First-principles data

## tetragonal Sc2Ni2Sn in P4/mbm, -0.75% [001] uniaxial strain
GGA-PBE results
unit-cell parameter a: 7.133 Å
c-axis lattice parameter: 3.378 Å
theoretical density: 6.300 g/cm^3
⟨d_NN⟩: 2.632 Å
shortest Sc–neighbor distance in the first coordination shell: 2.682 Å
longest Sc–neighbour distance in the first coordination sphere: 2.711 Å
experiment: unstrained Sc2Ni2Sn (P4/mbm): a = 7.093, c = 3.38 Å (diffraction)

## W3MoSe6Te2 in Pmm2
PBE+D3(BJ) results
formation energy: -0.46 eV per atom